formula & space group & method & cell volume per atom [Å³ per atom] & lab value \\
\hline
CsCl-type iron monoaluminide & - & SevenNet-l3i5 (machine-learned potential) & 11.8 & volume 12.32 Å³/atom (diffraction) \\
tetragonal Ag$_{2}$InGaSe$_{4}$ (silver indium gallium selenide) & No. 121 & r²SCAN & 26.4 & - \\
Hf3SiO8 & P-43m & GGA-PBEsol & 10.2 & - \\
Cs2K2NaLi3Te4 & Fmm2 & r²SCAN & 34.8 & - \\